Computed values

- TaSiCSn (Pmm2), at 5 GPa: PBE a 2.962 Å, b-axis length 3.029 Å, cell length c 7.314 Å, crystallographic density D$_{x}$ 8.600 g/cm3, mean NN distance 2.129 Å, shortest bond length from Ta to its first coordination sphere 2.676 Å
- cristobalite-type boron phosphate: PBEsol (remark: without LO-TO splitting) highest Γ-point phonon frequency 1098 cm⁻¹
- InGaN2 (P-4m2): LAK calculated band-gap energy 0.82 eV; vs experiment: In0.5Ga0.5N (alloy, wurtzite, P63mc): band gap = 1.75 eV (film, 295 K, optical absorption)
- CrGaO$_{3}$ (R32), ε$_{biax}$ = +2.25% in the (0001) plane: PBEsol ε$_{zz}$ (z normal to the (0001) plane) -2.244 %
- SrPbHf$_{2}$O$_{6}$ (P4/mmm), at the lattice parameters of SrCaHf$_{2}$O$_{6}$: PBEsol calculated direct gap E$_{g}$,dir 3.302 eV
- VTaGe$_{2}$ (Pmm2): LDA density of states within about 0.2 eV of the Fermi energy 0.513 states/eV per atom, mean magnitude of the group velocity on the Fermi surface 4.435 10⁵ m/s
- scandium tantalate (ScTaO$_{4}$) (Cmc2$_{1}$): r²SCAN calculated direct gap E$_{g}$,dir 4.095 eV
- niobium disulphide (NbS$_{2}$) (P$\bar{3}$m1): PBE+D3(BJ) ρ$_{0λ}$ within the basal plane 10.16 10⁻¹⁶ Ω m², ρ$_{0}$ × λ (∥ c) 26.29 10⁻¹⁶ Ω m²
- ordered Cd$_{0.5}$Zn$_{0.5}$S (P$\bar{4}$m2), uniaxial strain ε = -3% along [100]: PBE cell length c 5.855 Å, crystallographic density D$_{x}$ 4.424 g/cm3, mean NN distance 2.411 Å, shortest bond length from Zn to its first coordination sphere 2.361 Å, distance from Zn to its farthest first-shell neighbor 2.377 Å, average transverse strain 0.923 %
- Ge2SiN4 (I-42d), -1% biaxial strain in the (001) plane: LDA calculated direct gap E$_{g}$,dir 2.877 eV
- potassium aluminum molybdate (KAlMo$_{2}$O$_{8}$) (P$\bar{3}$m1), at 1.5 GPa: PBEsol lowest optical phonon frequency at Γ (imaginary shown as negative) -35.35 cm⁻¹, average high-frequency dielectric constant 3.190, directionally averaged long-wavelength refractive index 1.786, double refraction (n$_{e}$ − n$_{o}$) -0.045
- C14 ScFe2 (P63/mmc), on the lattice of TaFe2: PBE calculated band-gap energy 0.00 eV